Calculated properties

Calculations on As2LiMnSr (I-4m2) with WC yield an electronic density of states near the Fermi level (within about 0.2 eV) of 0.323 states/eV per atom, a spin polarisation in the vicinity of the Fermi level of 21.87 % and a maximum atom-resolved spin moment of 3.397 μB.
Calculations on InGa2AlO6 (R3) (+2.25% shear strain between [0001] and [11-20]) with DFT-PBEsol yield an electron effective mass m* of 0.24 m₀.
With DFT-PBE, we obtain for rock-salt sodium bromide (Fm-3m) (+0.75% (111) biaxial strain) an E(ε) − E(0) of 0.157 meV atom⁻¹ and an average of the two in-plane principal stresses (tension taken as positive) of 0.257 GPa.
Calculations on HfO8TiZr2 (Cm) (-1.2% strain applied along the [100] axis) with DFT-PBEsol yield a calculated band-gap energy of 2.87 eV.
Calculations on oP10-iron tetraboride (-3% (010) biaxial strain) with DFT-PBEsol yield a V/N of 6.7 Å3/atom. In the lab, unstrained FeB4 (Pnnm) shows a volume of 7.28 Å³/atom (diffraction).
With DFT-PBEsol, we obtain for GeNi3PtSi3 (Pm) (+4.5% (010) biaxial strain) a longest Ge–neighbour distance in the first coordination sphere of 2.531 Å and a (010) out-of-plane strain of -6.907 %.
Calculations on Ge3C (P3m1) with RPBE yield an electronic density of states near the Fermi level (within about 0.2 eV) of 0.094 states/eV per atom.
Calculations on AlO6Sc2Y (P-6m2) with DFT (r2SCAN) yield a calculated minimum direct energy gap of 4.023 eV.
Calculations on Mg6ZnSe7 (R-3m) with PBEsol+D3(BJ) (remark: doubtful: it includes the strain energy of another functional's geometry) yield an enthalpy of formation of -1.14 eV per atom.
With DFT-PBE, we obtain for Li2NbAsO6 (R3) (remark: doubtful) a directionally averaged hole effective mass (harmonic mean) of 3.046 m₀.
Calculations on defect chalcopyrite mercury selenogallate with DFT-PBEsol yield an enthalpy of formation of -0.50 eV per atom.
Calculations on c-titanium(IV) sulfide with PBE+D3(BJ) yield a V/N of 18.4 Å3/atom. When TiS2 (C2/m) is measured, the volume is 39.12 Å³/atom (diffraction).